First-principles data

With r2SCAN, we obtain for monoclinic Li5 Ni3 O8 (space group Cm, no. 8) a calculated band gap of 0.79 eV.
With PBE, we obtain for Cu2GeSe3 (space group C2) a volume of 22.7 Å³/atom. As measured, Cu2GeSe3 (Cc) has a volume of 21.48 Å³/atom (293 K, diffraction).
With r2SCAN with independent particles and HSE06's gap, we obtain for LiCaC2N (space group Cm) (gap: HSE06, wavelength: 589, thickness: 500) a high-frequency dielectric constant ε∞ in the independent-particle approximation of 4.61.
Calculations on Ca3BrCl2F3 (space group C2/m) with PBE yield a net spin moment of 0.00 μB/atom.
With HSE06+D3, we obtain for orthorhombic Cu1 O6 Pt3 (space group Cmmm, no. 65) an E_form of -0.49 eV/atom.
With r2SCAN, we obtain for orthorhombic Cu1 Pd2 Te2 (space group Cmcm, no. 63) (NM calculation) an E_form of -0.21 eV/atom.
With PBE, we obtain for orthorhombic Ba2 O4 Si1 (space group Cmc2₁, no. 36) an E_form of -2.91 eV/atom. When Ba2 O4 Si1 (orthorhombic, Pnma) is measured, the formation enthalpy is -2272.3 kJ/mol (298 K).
With HSE06, we obtain for rhombohedral B2 Ba1 Hf1 O6 (space group R3̄c, no. 167) a calculated band gap of 6.60 eV.
Calculations on tetragonal Li4 Pb1 Pt2 Si1 (space group P4̄m2, no. 115) with r2SCAN yield a bulk modulus K of 85 GPa.
Calculations on monoclinic Ag2 Cl6 Pd1 (space group C2/m, no. 12) with HSE06 yield a calculated min. direct gap of 1.04 eV.
Calculations on tetragonal Br5 Ce2 I2 La1 (space group I4/mmm, no. 139) with HSE06 yield a calculated band gap of 0.34 eV.
Calculations on rhombohedral Ag1 Lu1 Se2 (space group R3̄m, no. 166) with HSE06 yield a calculated band gap of 2.54 eV.